First-principles data

Compound, Space group, System, Functional, Remark, Result, expt.
ZrAu3, Pmmn, with b the longer of the a and b axes, GGA-PBEsol, -, lattice constant a 4.7974 Å; lattice constant b 6.0591 Å; lattice constant c 4.8917 Å, "a = 4.802 Å (polycrystal, X-ray Rietveld refinement, on the paper's own axes)"
HfNi2Si2, I4/mmm, -, GGA-PBEsol, -, lattice constant a 3.7111 Å; lattice constant c 9.611 Å, -
"sphalerite-type AlN with Mg and Ti occupying 25% and 25% of the cation sublattice, respectively", -, "zero external stress, random alloy modelled by one Al24Mg12Ti12N48 SQS", r²SCAN, not checked against measurements, lattice constant a 4.507 Å, -
w-ZnO:Mg with Mg at 25% of cation sites, -, "zero external stress, random alloy modelled by one Zn36Mg12O48 SQS", HSE06, not checked against measurements, lattice constant a 3.253 Å; lattice constant c 5.193 Å, -
"Sc-substituted GaN in the zinc blende structure, with a Sc cation site fraction of 12.5%", -, "zero external stress, random alloy modelled by one Ga42Sc6N48 SQS", GGA-PBEsol, -, lattice constant a 4.542 Å, -
"Be-substituted wurtzite GaN, 12.5% on cation sites, with 4.17% of N sites vacant to compensate", -, "zero external stress, random alloy modelled by one Ga42Be6N46 SQS", GGA-PBEsol, not checked against measurements, lattice constant a 3.156 Å; lattice constant c 5.139 Å, -
Ti3B4, Immm, -, GGA-PBEsol, -, lattice constant a 3.0218 Å; lattice constant b 3.2272 Å; lattice constant c 13.6494 Å, "a = 3.259, b = 13.73, c = 3.032 Å (powder X-ray diffraction, on the paper's own axes)"
rutile TiO2 codoped with 1 In_Ti and 1 Cl_O per 8 f.u., -, "lowest in energy of the arrangements tried, relaxed to σij = 0, Cm space group, indexed on the ideal rutile cell with a ≤ b", r2SCAN+rVV10, not checked against measurements, lattice constant a 4.735 Å; lattice constant b 4.736 Å; lattice constant c 3.027 Å; volume per formula unit 33.84 Å³; largest deviation of a cell angle from 90° 4.2 degrees, -
anatase cell of 8 TiO2 units with zinc replacing 1 of the titanium atoms and 2 H in the interstices, -, "most stable configuration found, fully relaxed cell, P1 symmetry, ideal anatase axes with a ≤ b", GGA-PBEsol, not checked against measurements, lattice constant a 3.755 Å; lattice constant b 3.756 Å; lattice constant c 9.721 Å; volume per formula unit 34.28 Å³; largest deviation of a cell angle from 90° 0.4 degrees, -
LuNi2Ge2, I4/mmm, -, r²SCAN, -, lattice constant a 3.9826 Å; lattice constant c 9.7161 Å, -
"sphalerite-type GaN with Sr and Ti occupying 8.33% and 8.33% of the cation sublattice, respectively", -, "zero external stress, random alloy modelled by one Ga40Sr4Ti4N48 SQS", LDA, not checked against measurements, lattice constant a 4.542 Å, -
"sphalerite-type AlN with Mg and Zr occupying 25% and 25% of the cation sublattice, respectively", -, "zero external stress, random alloy modelled by one Al24Mg12Zr12N48 SQS", r²SCAN, not checked against measurements, lattice constant a 4.609 Å, -
"SrTiO3 (perovskite, 4 f.u. cell, 1 Ba in place of Sr)", -, "(001) film clamped to the lattice of SrRuO3, space group Pm, pseudocubic axes a ≤ b", GGA-PBEsol, not checked against measurements; for one orientation of the dopants, lattice constant a 3.900 Å; lattice constant b 3.900 Å; lattice constant c 3.940 Å; volume per formula unit 59.94 Å³; mean bond angle at the anions that join octahedra 175.3 degrees; largest deviation of a cell angle from 90° 0.1 degrees, -
BaPdSb2, Cmcm, lattice constants a < c < b, r²SCAN, "without dispersion, so weakly bound layers or chains may lie too far apart", lattice constant a 4.942 Å; lattice constant b 18.643 Å; lattice constant c 4.946 Å, "a = 4.877, b = 18.583, c = 4.889 Å (X-ray diffraction, on the paper's own axes)"
NbRh, Pmma, -, RPBE, the lattice has imaginary phonons at 295 K in one or more functionals, lattice constant a 13.8285 Å; lattice constant b 2.8754 Å; lattice constant c 4.8762 Å, -
YMgCu4, F-43m, -, RPBE, -, lattice constant a 7.3251 Å, -
"AlN:In (33.3 cat%), layered hexagonal structure with the layers fixed flat", -, "zero external stress, random alloy modelled by one Al32In16N48 SQS", LDA, not checked against measurements, lattice constant a 3.407 Å; lattice constant c 4.456 Å, -
ZrPtGa, P-62c, -, r²SCAN, -, lattice constant a 7.151 Å; lattice constant c 7.132 Å, "a = 7.145, c = 7.063 Å (X-ray diffraction)"
"perovskite-phase BaTiO3 with Ba and O vacancies (1 and 1, respectively, per 8 formula units)", -, "stress-free monoclinic Cm phase, most stable ordering found, pseudocubic frame with a ≤ b ≤ c", GGA-PBEsol, not checked against measurements, lattice constant a 3.938 Å; lattice constant b 3.938 Å; lattice constant c 4.070 Å; volume per formula unit 63.11 Å³; mean bond angle at the anions that join octahedra 170.2 degrees; largest deviation of a cell angle from 90° 0.2 degrees, -
rock-salt ZnO doped with 33.3 at.% Cd (cation basis), -, "zero external stress, random alloy modelled by one Zn32Cd16O48 SQS", LDA, not checked against measurements, lattice constant a 4.375 Å, -
polar Pca2₁ phase of HfO2 with 12.5 cat.% In and 12.5 cat.% Ta, -, "zero external stress, random alloy modelled by one Hf24In4Ta4O64 SQS", GGA-PBEsol, not checked against measurements, lattice constant a 5.235 Å; lattice constant b 5.010 Å; lattice constant c 5.048 Å, -
rutile TiO2 with 2 Ti replaced by Al and 1 oxygen vacancy in a supercell of 16 formula units, -, "coherent (001) epitaxy on RuO2, most stable of the configurations tested, Cm, axes in the ideal rutile setting with a ≤ b", GGA-PBEsol, not checked against measurements; the rutile cell can't hold a distortion that may lower it, lattice constant a 4.466 Å; lattice constant b 4.466 Å; lattice constant c 2.983 Å; volume per formula unit 29.74 Å³; largest deviation of a cell angle from 90° 1.1 degrees, -
wurtzite-structure GaN with 6.25% cation-site occupancy by germanium and 2.08% charge-compensating metal-site vacancies, -, "zero external stress, random alloy modelled by one Ga44Ge3N48 SQS", r2SCAN+rVV10, not checked against measurements, lattice constant a 3.175 Å; lattice constant c 5.171 Å, -
rock-salt Al0.75Sc0.25N doped with 2.08 at.% La (cation basis), -, "zero external stress, random alloy modelled by one Al35Sc12LaN48 SQS", LDA, not checked against measurements, lattice constant a 4.174 Å, -